DFT results

Calculations on Cd₂Ge₂AsP₃ (C2) with DFT-HSE06 yield a computed energy band gap of 1.42 eV.
Calculations on strontium metasilicate (C2/c) (temperature: 300) with Boltzmann equation in PET-MAD, on a structure that the potential relaxed and DFT didn't yield a MLIP-BTE ⟨κ_lat⟩ at 300 K of 2.53 W m⁻¹ K⁻¹, a highest principal lattice thermal conductivity at 300 K from the Peierls–Boltzmann equation with a machine-learned force field of 2.77 W m⁻¹ K⁻¹, a lowest principal lattice thermal conductivity (LTC) at 300 K from a phonon BTE calculation with a machine learning potential (MLP) of 2.41 W m⁻¹ K⁻¹, a κ_L,max/κ_L,min at 300 K (MLIP, BTE) of 1.15, an average isotopically pure lattice thermal conductivity at 300 K (BTE, machine-learning potential) of 2.54 W m⁻¹ K⁻¹ and an average phonon broadening relative to mode frequency at 300 K from the BTE with a machine-learning force field of 2.24 %.
Calculations on the (170) surface of CaAuIn2 (Cmcm) with DFT-r2SCAN yield a surface energy of 0.78 J/m^2.
Calculations on HfTaB₂ (Amm2) with r2SCAN, from the optical spectrum yield an intraband plasma energy ħω_p of 5.09 eV.
Calculations on BaSrTi2O6 (I4mm) with DFT-HSE06 yield a computed energy band gap of 3.34 eV. In experiments on Ba0.5Sr0.5TiO3 (alloy, Pm-3m), the optical gap is 3.96 eV (film).
With r2SCAN, from the elastic constants, we obtain for brownmillerite-type dicalcium aluminate a polycrystalline longitudinal sound velocity of 8.77 km s⁻¹, a polycrystalline transverse sound velocity of 4.94 km s⁻¹ and a Debye temperature (T_D) derived from the elastic tensor of 726 K.
With DFT-r2SCAN, we obtain for a (101)-oriented surface of TaMo₄ (I4/m) a surface energy of 3.36 J/m^2.
With DFT-PBEsol, we obtain for LaMo₅O₈ (P2₁/c) a computed energy band gap of 0.00 eV.
With ensemble Monte Carlo (on r2SCAN's valleys corrected by HSE06), we obtain for Cu2ZnIn2S5 (Cm) a mean electron velocity over the first 50 nm of travel (E = 100 kV/cm) of 3.00 10⁷ cm/s and a drift velocity of electrons in an electric field of 100 kV/cm of 0.96 10⁷ cm/s.
With r2SCAN+U, we obtain for delafossite copper gallium oxide (R3̄m) a volume per atom of 10.9 Å^3/atom. Measurements on it find a volume of 11.32 Å³/atom (diffraction).
Calculations on Ni₉SiSb₂ (P4/mmm) with DFT-r2SCAN yield a width of the spectral range with hyperbolic behavior of 0.00 eV, a C*_ab of 11, a CIE L* of 83, an a* (redness/greenness) of 1, a yellowness (b*) of 11 and a lowest of the three principal plasma energies of 2.84 eV.
Calculations on PdPS (Pbcn) (gap: HSE06, wavelength: 1550, thickness: 500) with DFT-r2SCAN yield a computed Kane energy parameter of the lowest vertical band-to-band transition of 0.09 eV.
Calculations on a (130)-oriented surface of Sc₁₁Rh₄In₉ (Cmmm) with r2SCAN+rVV10 yield a surface energy of 1.62 J/m^2.
With DFT-r2SCAN, we obtain for NaCl-type barium monoxide an enthalpy of formation of -2.69 eV per atom. Measurements on it find a formation enthalpy of -553.5 kJ/mol.
Calculations on LiAgGa₂S₄ (I4̄) (temperature: 300, mass of: Li, mass: 63.5) with Boltzmann equation in r2SCAN, with Li's mass set to 63.5 yield a κ_l,avg (300 K, BTE, r2SCAN, mass of one element modified) of 3.01 W m⁻¹ K⁻¹, a maximum directional κ_L at 300 K from the r2SCAN phonon Boltzmann transport equation with one element's mass modified of 3.10 W m⁻¹ K⁻¹, a lowest directional κ_L at 300 K (r2SCAN, phonon BTE, mass of one element altered) of 2.82 W m⁻¹ K⁻¹, a κ_lat anisotropy ratio (max/min) at 300 K from the r2SCAN phonon BTE with mass substitution on a single element of 1.10, an orientationally averaged lattice thermal conductivity κ_l at 300 K with monoisotopic elements and mass substitution on one species (Peierls–Boltzmann equation, r2SCAN) of 3.04 W m⁻¹ K⁻¹ and a mean relative phonon linewidth at 300 K (BTE, r2SCAN, one element's mass changed) of 2.12 %.
With DFT-r2SCAN, we obtain for Zr₅O₂N (C2/c) an elastic shear modulus of 110 GPa and a Young's modulus (Y) of 275 GPa.
With r2SCAN with the coupling to phonons, we obtain for Pr12Ni6Zn (Im-3) a γ (r2SCAN, with SOC correction if any) of 54.41 mJ/(mol K²).
Calculations on CaSb₃O₇ (Pnma) with a learned potential, harmonic, on a structure that the potential relaxed and DFT didn't yield a lowest Γ-point optical phonon frequency from a machine-learned potential (negative if imaginary) of -347 cm-1, a highest zone-centre mode wavenumber from an ML force field neglecting LO/TO splitting of 754 cm-1, a minimum phonon frequency over cell-doubling q-points with a machine-learned interatomic potential (negative values denote imaginary frequencies) of -324 cm-1, a most negative phonon frequency (MLIP, 0 if no imaginary modes) of -347 cm-1 and a maximum phonon frequency (machine-learning potential) of 754 cm-1.
Calculations on Ga₇BN₈ (Cm) with DFT-r2SCAN yield a computed energy band gap of 2.54 eV.
With anisotropic Eliashberg theory in PBEsol, we obtain for ZrB (R-3m) an anisotropic Eliashberg T_c of 0.0 K. When ZrB (cubic, Fm-3m) is measured, the superconducting temperature is 3.4 K (extra diffraction lines present).
Calculations on the (021) surface of LaMoO4 (P21/c) with r2SCAN+rVV10 (remark: may be polar) yield a surface energy of 1.01 J/m^2.
With r2SCAN+rVV10, we obtain for a (210)-oriented surface of indium monotelluride-II a surface energy of 0.45 J/m^2.
With an independent-particle absorption spectrum (r2SCAN, shifted to G0W0's gap), we obtain for GaAl2N3 (Cm) an E(α = 1 μm⁻¹) of 5.28 eV, a computed energy of the absorption threshold above the fundamental gap of 0.02 eV, a birefringence (λ = 589 nm) of 0.035 and an index of refraction n for 589 nm light of 2.06. Measurements on GaAl2N3 (alloy, P63mc) find a refractive index of 2.174 (film, in the basal plane, prism coupling at 632.8 nm).
Calculations on L10 NiCu with r2SCAN, from the Fermi surface yield a ⟨ω_p⟩ of 6.41 eV.
With DFT-r2SCAN, we obtain for Hf3Zr5N8 (R-3m) a bulk elastic modulus of 268 GPa.
Calculations on a (101)-oriented surface of TaZnAl (Cmcm) with DFT-r2SCAN yield an electron work function of 4.31 eV.
With DFT-r2SCAN, we obtain for half-Heusler TiCoSb (F-43m) a largest principal value of the r2SCAN BTE lattice thermal conductivity tensor at 300 K of 24.97 W m⁻¹ K⁻¹.
Calculations on BaGa(BO₃)F₂ (P6₃/m) with DFT-r2SCAN yield a volume per atom of 12.4 Å^3/atom. Experimentally, it has a volume of 12.54 Å³/atom (diffraction).
With optB88-vdW, we obtain for CaGa (Cmcm) a crystal density of 3.58 g/cm3 and an electronic density of states at the Fermi level N(E_F) of 0.47 per eV per atom.
Calculations on HoFe₃B₂ (P6/mmm) (double counting: fixed, bands: r2scan, kelvin: 600, wavelength: 5000) with r2SCAN+DMFT at 600 K with a fixed double counting, paramagnetic, from the conductivity under 0.5 eV yield a plasma energy ħω_p from σ_1(ω) below 0.5 eV in dynamical mean-field theory of 4.56 eV.
Calculations on CaSn2O3 (Pnma) with AMSET without the carriers' screening of phonons (r2SCAN's bands fitted to HSE06's, with spin-orbit coupling) yield a μ_h (AMSET, 600 K) of 8 cm²/Vs, a maximum p-type power factor at 600 K from AMSET of 3.7 μW/(cm K²), a Seebeck coefficient calculated with AMSET at 600 K and a hole concentration of 10¹⁹ cm⁻³ of 380 μV K⁻¹, a ZT_max (p-type, T = 600 K, κ_ph assumed) of 0.20, a hole drift mobility along the second-best axis at T = 600 K from AMSET of 10 cm²/Vs and an intrinsic hole–polar-phonon scattering rate at 600 K of 248.2 per ps.
Calculations on the (10-10) surface of Lu2Se (P63/mmc) with r2SCAN+rVV10 yield a surface energy of 1.07 J/m^2.